When a sheet of Cr2IBr5 (-2% biaxial strain in its plane) is calculated with r2SCAN+rVV10, the maximum local spin moment is 2.807 μB.
We ran PBE+U on iron nickel oxide (Fe6NiO8) [P-1, No. 2] and found that its maximum local spin moment is 4.250 μB.
When strontium iron oxide (SrFeO2) [P4/mmm, No. 123] (spins ferromagnetic) is calculated with DFT-HSE06, the maximum local spin moment is 3.569 μB. In the lab, SrFeO2 (P4/mmm) shows an ordered moment of 3.6 μB (for Fe, at 10 K, by neutron diffraction, on a powder).
When niobium titanium molybdenum oxide (Nb2TiMoO8) [Cm, No. 8] is calculated with HSE06+D3(BJ)-ATM (remark: not the ground state), the maximum local spin moment is 1.121 μB.
We ran PBE+U on La3GdO4Br4 [P4mm, No. 99] and found that its maximum local spin moment is 6.840 μB.
We ran BLYP on potassium lanthanum chromium oxide (KLaCrO3) [C2, No. 5] (+2.4% biaxial strain in the (001) plane) and found that its maximum local spin moment is 2.543 μB.
When a sheet of bismuth vanadium bromide (BiVBr6) (+3% uniaxial strain along a shortest lattice vector, other dimensions held) is calculated with DFT-HSE06, the maximum local spin moment is 1.926 μB.
When CoPbGe2O7 [Cmcm, No. 63] is calculated with DFT-r2SCAN, the maximum local spin moment is 3.090 μB.
When potassium sodium nickel fluoride (K2NaNi2F7) [I4/mmm, No. 139] is calculated with DFT-r2SCAN, the maximum local spin moment is 1.720 μB.
We ran DFT-r2SCAN on a sheet of titanium tribromide (TiBr3) (+1.5% uniaxial strain along a shortest lattice vector) and found that its maximum local spin moment is 0.874 μB.
We ran PBEsol+U on magnesium manganese oxide (Mg4MnO5) [R-3m, No. 166] (+0.8% uniaxial strain along [0001]) and found that its maximum local spin moment is 4.645 μB.
We ran PBE+U on bismuth chromium nickel oxide (Bi2CrNiO6) [C2/c, No. 15] and found that its maximum local spin moment is 2.280 μB.
When niobium titanium oxide (NbTi3O8) [C2/m, No. 12] (-2.4% biaxial strain in the (001) plane) is calculated with DFT-PBE, the maximum local spin moment is 0.000 μB, the strain energy is 11.78 meV per atom and the average in-plane stress (tensile positive) is -7.022 GPa.
We ran DFT-PBE on ruthenium nickel silicide (RuNiSi) [F-43m, No. 216] (on the lattice of CoNiSi) and found that its maximum local spin moment is 0.000 μB.
When potassium chromium hydride (KCrH3) [Pm-3m, No. 221] is calculated with DFT-PBE, the maximum local spin moment is 3.405 μB.
When iron oxychloride (FeOCl) [P2/c, No. 13] is calculated with DFT-PBE, the maximum local spin moment is 3.638 μB.